DFT results

DFT-HSE06 predicts that the (110) Nb5Pd4Au surface (No. 123) (5.9 Å film) has a density of states within about 0.2 eV of the Fermi level of 0.619 states/eV per atom.
DFT-r2SCAN predicts that the (010) Ca2PtAu surface (No. 38) (7.8 Å film) has a density of states within about 0.2 eV of the Fermi level of 0.359 states/eV per atom.
DFT-PBEsol gives a neutral cadmium monovacancy (V_Cd) in KCdCO3F (No. 188) (42-atom cell) a largest spin moment on one atom of 0.137 μB.
DFT-PBEsol predicts that a neutral cobalt monovacancy (V_Co) (site 2 of 2) in NbW2MoCo8 (No. 115) (24-atom cell, from the pure elements) has a formation energy of 1.76 eV.
DFT-r2SCAN gives Pd substituting for Ir in Cs2KIrBr6 (Fm-3m) (1 in 4) a theoretical widest gap near the Fermi level of 0.996 eV and a theoretical gap between filled and empty levels of 0.000 eV.
DFT-HSE06 gives the (100) WCoPt2 surface (No. 139) (7.5 Å film) a net magnetic moment of 0.37 μB per atom.
DFT-PBEsol predicts that ordered AlP0.5As0.5 (No. 187) has a lattice constant a of 3.636 Å, a lattice constant c of 5.908 Å, a density of 3.924 g/cm³, a mean distance to the nearest neighbour of 2.553 Å and a shortest distance between two atoms of 2.538 Å.
DFT-HSE06 gives the neutral oxygen interstitial (O_i) in Pd5Cu5B2 (No. 216) (24-atom cell, from the pure elements) (remark: doubtful: it includes the strain energy of another functional's geometry) a formation energy of 0.83 eV.
r2SCAN+D3(BJ) gives Hf4TeSe3H4I4 (No. 160) a formation energy of -1.11 eV per atom.
DFT-r2SCAN predicts that an antimony substitutional on sulfur (Sb_S) (next to 1 Cr and 2 In) in a sheet of InCrS3 (1 in 12) (remark: doubtful) has a work function of 5.80 eV.
DFT-r2SCAN predicts that the (11-20) AgAl7 surface (No. 166) (5.7 Å film) has a work function of 4.25 eV.
DFT-PBEsol predicts that a neutral Ag-on-Au antisite (next to 2 Pd and 6 Sn) in Pd3Au4AgSn8 (P-3m1) (48-atom cell) has a density of states within about 0.4 eV of the Fermi level of 0.368 states/eV per atom.
DFT (LDA) predicts that a neutral Se-on-Mo antisite (next to 6 S) in Mo3SnS5Se3 (P3m1) (36-atom cell, from the pure elements) (remark: doubtful: it includes the strain energy of another functional's geometry) has a formation energy of 4.65 eV.
DFT-PBEsol gives the (110) pyrite-type magnesium ditelluride surface (5.0 Å film) a surface energy of 0.44 J/m².
OFR2 predicts that a phosphorus substitutional on oxygen (P_O) (5-fold site) in perovskite lanthanum scandate (8.33% P) has a net spin moment of the cell of 0.999 μB and a largest spin moment on one atom of 0.315 μB.
DFT-HSE06 predicts that the (11-20) RuNi2Cu surface (No. 187) (6.4 Å film) has a density of states within about 0.2 eV of the Fermi level of 0.557 states/eV per atom.
DFT-r2SCAN gives the (110) AgCu3 surface (No. 74) (7.9 Å film) a density of states within about 0.2 eV of the Fermi level of 0.317 states/eV per atom.
DFT (LDA) predicts that the (10-10) Y3AuAl3Si2 surface (No. 189) (12.0 Å film) (remark: doubtful: it includes the strain energy of another functional's geometry) has a surface energy of 1.33 J/m².
In experiments on Ni (Fm-3m), the volume is 10.94 Å³/atom (293 K, diffraction). SevenNet-l3i5 (machine-learned potential) gives Ni (R-3m) a volume of 10.8 Å³ per atom.
optB88-vdW predicts that a neutral aluminum monovacancy (V_Al) (next to 9 Al, 2 Ca and 1 Rh) in CaRhAl11 (No. 2) (26-atom cell, from the pure elements) (remark: doubtful: it includes the strain energy of another functional's geometry) has a formation energy of 0.24 eV.
DFT-r2SCAN predicts that the (10-10) YSc3Ni4 surface (No. 166) (5.1 Å film) has a work function of 3.31 eV.
DFT-PBEsol predicts that a palladium substitutional on tungsten (Pd_W) in D019 WIr3 (1 in 6) has a lattice constant a of 5.490 Å, a lattice constant c of 4.390 Å, a mean distance from the doped site to its 12 nearest neighbours of 2.751 Å and a change in volume per atom of -0.062 %.
DFT-HSE06 predicts that a neutral Te vacancy (next to 4 Sc) in SrSc2Te4 (P21/m) (28-atom cell, from the pure elements) (remark: doubtful: it includes the strain energy of another functional's geometry) has a formation energy of 3.86 eV.
DFT-r2SCAN gives Zr substituting for Hg in zinc-blende HgSe (F-43m) (1 in 16) a theoretical gap between filled and empty levels of 0.000 eV.